Simulation summary

At the rVV10 level, hcp Ru [P63/mmc] shows a v_L of 6.77 km/s, a transverse sound velocity of 3.96 km/s and a Debye characteristic temperature of 540 K. Experiment gives it a longitudinal speed of sound of 6.78 km/s (single crystal, 295 K), a transverse speed of sound of 3668 m/s (polycrystal, 293 K) and a Debye temperature of 600 K (0 K).